- Rb2Ac2ZnTe5 (Cmcm): r²SCAN+rVV10 computed least direct gap 2.17 eV
- MgBiO₂Br (P4mm): r²SCAN+rVV10 density 6.06 g/cm³, energy above competing phases 78 meV/atom
- RuNa₂P (P4/nmm): r2SCAN shear modulus 23 GPa, Young's modulus 55 GPa
- Sr2TiReO6 (Fm-3m): r2SCAN volume 12 Å³ per atom
- Na2GeSe3 (C2/m): HSE06 computed band gap 2.9 eV; vs expt.: Na2GeSe3 (P21/c): band gap 2.6 eV (absorption edge in optical transmission)
- Li5ReO6 (C2/m): r2SCAN volume 9 Å³ per atom; vs expt.: volume 8.70 Å³/atom (diffraction)
- potassium pyrovanadate (P-1): r2SCAN volume 17 Å³ per atom
- CaCu2O3 (Cmmm): r²SCAN linear response magnon bandwidth by linear response 444 meV, Curie-Weiss temperature by linear response -296 K, magnon speed by linear response 215.7 km/s, mean-field Néel temperature by linear response 487 K
- MoMgRa₂O₆ (P6₃mc): r2SCAN density 7.64 g/cm³, energy above competing phases 21 meV/atom, cohesive energy 5.50 eV/atom
- ScLiTe₂ (P-3m1): r2SCAN volume 26 Å³ per atom
- Cd₃Li₈K₈S₁₁ (I-4m2): r²SCAN+rVV10 volume 22 Å³ per atom
- V₅O₁₂P₂ (P-1): r²SCAN+rVV10 magnetic moment 0.0 μB per atom